With HSE12s, we obtain for Ge on the S site (GeS) (site 1 of 3) in 6H-zinc monosulfide (1 out of 24) a calculated energy separation between the highest filled and lowest empty states of 0.000 eV. In experiments on Cu3P2O8 (P-1), the ordered moment is 0.68 μB (for Cu). With HSEsol, we obtain for Cu₃P₂O₈ (R3) (remark: not the ground state) a calculated energy separation between the highest filled and lowest empty states of 3.234 eV and a largest atomic spin magnetic moment of 0.770 μB. With r²SCAN+rVV10, we obtain for a neutral Fe antisite on the Rh site (FeRh) in RhFeNi₂O₆ (rhodium iron nickel oxide) (R3) (40 atoms/cell) a calculated energy separation between the highest filled and lowest empty states of 0.000 eV. With DFT (r2SCAN), we obtain for Se on the Te site (SeTe) (site 1 of 5) in ordered GeS₀.₃₇₅Te₀.₆₂₅ (Pm) (1 out of 10) a calculated energy separation between the highest filled and lowest empty states of 0.000 eV. With OFR2, we obtain for Co substituting for Sn in chalcopyrite ZnSnAs2 (I-42d) (1 in 10) a calculated energy separation between the highest filled and lowest empty states of 0.000 eV. Calculations on Pb on the Al site (PbAl) (site 3 of 4) in ordered Ga₀.₅Al₀.₅P (P3m1) (1 out of 16) with B3PW91 yield a calculated energy separation between the highest filled and lowest empty states of 0.000 eV. With sX-LDA, we obtain for Bi on the S site (BiS) (site 3 of 3) in cadmium monosulfide (CdS) (R3m) (1 out of 12) a calculated energy separation between the highest filled and lowest empty states of 0.000 eV and a largest atomic spin magnetic moment of 0.385 μB. Calculations on a neutral Sb interstitial (Sbᵢ) in Ga₃Al₃As₄Sb₂ (P3m1) (48 atoms/cell) with hybrid DFT (HSE06) yield a calculated energy separation between the highest filled and lowest empty states of 0.000 eV. Calculations on Zn on the In site (ZnIn) (site 1 of 8) in In₈P₂As₃Sb₃ (Cm) (1 out of 24) with hybrid DFT (HSE06) yield a calculated energy separation between the highest filled and lowest empty states of 0.000 eV. With TPSS, we obtain for Ta₂RuSi₂ (tantalum ruthenium silicide) (C2/m) a calculated energy separation between the highest filled and lowest empty states of 0.000 eV. Calculations on a neutral Sn antisite on the Te site (SnTe) in In₂SnTe (indium tin telluride) (I4̄2d) (32 atoms/cell) with hybrid DFT (HSE06) yield a calculated energy separation between the highest filled and lowest empty states of 0.000 eV. Calculations on a neutral In vacancy (site 2 of 7) in In7P2Sb5 (P1) (28-atom cell) with hybrid DFT (HSE06) yield a calculated energy separation between the highest filled and lowest empty states of 0.000 eV. With vdW-DF2, we obtain for H on the O site (H_O) (next to 3 V) in CaV₂O₅ (calcium vanadium oxide) (P2₁/m) (1 out of 20) a calculated energy separation between the highest filled and lowest empty states of 0.050 eV. With DD-RSH-CAM, we obtain for Si on the Bi site (SiBi) in LaBiAl₂O₆ (lanthanum bismuth aluminum oxide) (Imm2) (1 out of 4) a calculated energy separation between the highest filled and lowest empty states of 2.893 eV and a total spin moment per cell of 1 μB. With r²SCAN+rVV10, we obtain for Sb on the Sn site (SbSn) (next to 5 Se and 1 Te) in ordered SnSe₁.₅Te₀.₅ (Pm) (1 out of 8) a calculated energy separation between the highest filled and lowest empty states of 0.000 eV. Calculations on Sb on the Se site (SbSe) in Y₂CdSe₄ (yttrium cadmium selenide) (I4₁/amd) (1 out of 16) with DFT (PBEsol) yield a calculated energy separation between the highest filled and lowest empty states of 0.000 eV. With B3PW91, we obtain for Sc on the Ca site (ScCa) (8-fold site) in Ca₃C₃Cl₂ (Cmcm) (1 out of 12) a calculated energy separation between the highest filled and lowest empty states of 1.371 eV, a total spin moment per cell of 1 μB and a largest atomic spin magnetic moment of 0.422 μB. Calculations on Ga7P2As2Sb3 (Cm) with hybrid DFT (HSE06) yield a calculated energy separation between the highest filled and lowest empty states of 0.165 eV. With SCAN, we obtain for As substituting for O in cubic antiperovskite Ca3GeO (Pm-3m) (1 in 7) a calculated energy separation between the highest filled and lowest empty states of 0.000 eV. Calculations on B substituting for Si (next to 4 Si) in GeSi2 (P2/m) (12.5% B) with GFN1-xTB (tight binding) yield a calculated energy separation between the highest filled and lowest empty states of 0.000 eV. With DFT (PBEsol), we obtain for Mo substituting for Ni in NiTa2O6 (P42/mnm) (1 in 4) a calculated energy separation between the highest filled and lowest empty states of 0.000 eV. With N12-SX, we obtain for a neutral Se interstitial (Seᵢ) in Sn₃Ge₃Se₅Te (P3m1) (36 atoms/cell) a calculated energy separation between the highest filled and lowest empty states of 0.072 eV. Calculations on a neutral vacancy on the Sb sublattice (VSb) (next to 3 Ga and 1 In) in In₂GaPSb₂ (P3m1) (24 atoms/cell) with DFT (r2SCAN) yield a calculated energy separation between the highest filled and lowest empty states of 0.000 eV. With hybrid DFT (HSE06), we obtain for Al on the Ge site (AlGe) (site 3 of 3) in Sn₃Ge₃Se₂Te₄ (P1) (1 out of 6) a calculated energy separation between the highest filled and lowest empty states of 0.000 eV.